Within PBEsol, tetragonal lanthanum aluminate (I4/mcm) is found to have a crystal density of 6.588 g/cm3, an average nearest-neighbour interatomic distance of 2.022 Å, a unit-cell edge length a of 5.329 Å, a cell parameter along the c axis of 7.593 Å and a d_min(Al–any atom) of 1.898 Å. In the lab, LaAlO3 (rhombohedral perovskite, R-3c) shows a density of 6.51 g/cm³.

Within r²SCAN, tetragonal cuprous aluminum tetrachloride (P-42c) (+4.5% shear, axes [001] and [110]) is found to have a calculated band gap of 3.1 eV. Experiment gives unstrained CuAlCl4 (P-42c) an optical gap of 4.3 eV (powder, diffuse reflectance edge).

trigonal Al3P2As (P3m1) (uniaxial strain ε = +0.75% along [0001]) was studied in PBEsol, where its mean atomic volume equals 21 Å³ per atom.

Within LDA, monoclinic Zr3HfSe8 (C2/m) is found to have a ΔEf of -1.1 eV/atom.

MgCdGe2P4 (I-4) was studied in PET-OMat-S (machine-learned potential), where its mean atomic volume equals 23 Å³ per atom.

Within PBE+D3, rhombohedral SnSi7C8 (R3m) is found to have a directionally averaged hole effective mass (harmonic mean) of 0.617 m₀.

InGa3Se4 (P3m1) (-1% biaxial strain in the (0001) plane) was studied in r²SCAN+rVV10, where its directionally averaged hole effective mass (harmonic mean) equals 0.312 m₀, its E(ε) − E(0) equals 1.825 meV atom⁻¹ and its average in-plane stress (tensile positive) equals -1.169 GPa.

hexagonal Co6MoAl (P-6m2) was studied in PBE, where its ΔEf equals -0.1 eV/atom.

GeSiN2O (Cc) was studied in PBE, where its ΔEf equals -1.1 eV/atom.

tetragonal Al2Co4NbTi (P4/mmm) was studied in PBEsol, where its calculated band gap equals 0.0 eV.

orthorhombic CoMgRbF6 (Imma) was studied in PBE+U, where its mean atomic volume equals 15 Å³ per atom.

Within PBE, hexagonal ScB7N8 (P-6m2) is found to have a calculated band gap of 0.0 eV.

monoclinic Al8Te2Se3S3 (Cm) was studied in PET-OMat-S+D3(BJ) (machine-learned potential), where its incompressibility equals 27 GPa.

orthorhombic MoW3O12 (Amm2) was studied in r²SCAN, where its maximum distance from O to its first-shell neighbors equals 1.901 Å.

rhombohedral Pb3Ge2Te5 (R-3m) (under biaxial strain of +1% in the (10-10) plane) was studied in PBEsol, where its conduction-band effective mass equals 0.11 m₀.

Within PBE, tetragonal GaIn2As3 (I-4m2) (remark: without LO-TO splitting) is found to have a highest Γ-point phonon frequency of 231 cm-1.